Calculated properties

Within DFT (PBE), MoReAl2 (P4mm, no. 99) is found to have a volume of 14.9 Å³ per atom.
Mn3V2O8 (C2/m, no. 12) was studied in DFT (r2SCAN), where its volume equals 10.6 Å³ per atom. Measurements on Mn3V2O8 (Cmce) find a volume of 11.99 Å³/atom (diffraction).
Within DFT (r2SCAN), Zr2MnFe3 (Pmna, no. 53) is found to have a volume of 15.1 Å³ per atom.
Within DFT (r2SCAN), Rb2NaMoCl6 (P-6m2) is found to have a volume of 28.2 Å³ per atom.
Within DFT (PBE), NbNiGa (F-43m, no. 216) is found to have a volume of 15.9 Å³ per atom.
VRhPd2 (Cmcm) was studied in DFT (r2SCAN), where its volume equals 14.1 Å³ per atom.
CaGaSiH (P-3m1, no. 164) was studied in DFT (r2SCAN), where its volume equals 17.1 Å³ per atom. In experiments on CaGaSiH (P3m1), the volume is 17.26 Å³/atom (diffraction).
Within DFT (r2SCAN), RbBr5 (P4/nbm, no. 125) is found to have a volume of 34.4 Å³ per atom.
LaGa2H (P3m1, no. 156) was studied in DFT (r2SCAN), where its volume equals 17.9 Å³ per atom.
Within DFT (r2SCAN), Li4NiFe3O8 (Cm, no. 8) is found to have a volume of 10.7 Å³ per atom.
Within DFT (r2SCAN), Sr(N3)2 (Fd-3m, no. 227) is found to have a volume of 84.2 Å³ per atom.
Li3LuO3 (P2_1/m, no. 11) was studied in HSEsol, where its volume equals 9.8 Å³ per atom.
Within DFT (r2SCAN), TaNbCN (R3m, no. 160) is found to have a volume of 11.1 Å³ per atom.
trigonal Mn2Sb2O7 was studied in r²SCAN+U, where its volume equals 11.9 Å³ per atom. Experiment gives it a volume of 11.80 Å³/atom (diffraction).
Within r²SCAN+rVV10, Na2(ClO4)2·H2O (C2/c, no. 15) is found to have a volume of 11.9 Å³ per atom.
Within DFT (PBE), Mg2OsH6 (Fm-3m) is found to have a volume of 8.3 Å³ per atom.
Within DFT (r2SCAN), Eu4RhPt3 (Pmm2, no. 25) is found to have a volume of 23.9 Å³ per atom.
Within DFT (PBE), NaCaAs (P4/nmm, no. 129) is found to have a volume of 30.5 Å³ per atom.
NiNbSe3 (C2/m, no. 12) was studied in DFT-LDA, where its volume equals 20.0 Å³ per atom.
Within DFT (r2SCAN), Y2Au5In3 (R-3m, no. 166) is found to have a volume of 21.0 Å³ per atom.
CsPt2Hg2 (I4/mmm, no. 139) was studied in r²SCAN+rVV10, where its volume equals 24.9 Å³ per atom.
Within DFT (r2SCAN), BaRh3In2 (P6mm, no. 183) (no spin) is found to have a volume of 21.1 Å³ per atom.
Li4Fe3WO8 (C2) was studied in r²SCAN+U, where its volume equals 9.6 Å³ per atom.
Ra2FeMoO6 (P63mc) was studied in DFT (r2SCAN), where its volume equals 14.3 Å³ per atom.